First-principles data

Within r2SCAN meta-GGA, WOs2C2 (P63/mmc) is found to have a volume per atom of 11 Å3/atom.
Within r²SCAN+rVV10, BaInIrOsSc4 (#63) (spin polarisation off) is found to have a volume per atom of 25 Å3/atom.
AuGa24In7O48 (#1) was studied in HSE06 hybrid DFT, where its volume per atom equals 11 Å3/atom.
Cs2Ge5La4Se7Th2 (#1) was studied in DFT (PBEsol), where its volume per atom equals 31 Å3/atom.
Cs4MgS3 (#2) was studied in r²SCAN+rVV10, where its volume per atom equals 37 Å3/atom.
Ti2NbAu2B4 (P-3m1) was studied in r2SCAN meta-GGA, where its volume per atom equals 12 Å3/atom.
Within r²SCAN+rVV10, SbSc2Te (#194) is found to have a volume per atom of 25 Å3/atom.
Ca2SnSrTe4 (#166) was studied in r²SCAN+rVV10, where its volume per atom equals 33 Å3/atom.
Within r2SCAN meta-GGA, Dy6Ni16Si7 (#25) is found to have a volume per atom of 15 Å3/atom.
Within r²SCAN+rVV10, marcasite-type OsTe2 is found to have a volume per atom of 23 Å3/atom. In experiments on OsTe2 (Pa-3), the volume is 21.81 Å³/atom (diffraction).
Within r2SCAN meta-GGA, Co2GaGeSb (P3m1) is found to have a volume per atom of 15 Å3/atom.
B5C2Li2N3 (#20) was studied in r2SCAN meta-GGA, where its volume per atom equals 9 Å3/atom.
Cu2Ga2Pt3 (#72) was studied in r2SCAN meta-GGA, where its volume per atom equals 15 Å3/atom.
Within r2SCAN meta-GGA, CoRh2Zn (#225) is found to have a volume per atom of 13 Å3/atom.
Within HSE06 hybrid DFT, Na4Cu6Cd2As4S13 (I-42m) is found to have a volume per atom of 23 Å3/atom.
Within r2SCAN meta-GGA, Ge2La2SiSr (#63) is found to have a volume per atom of 27 Å3/atom.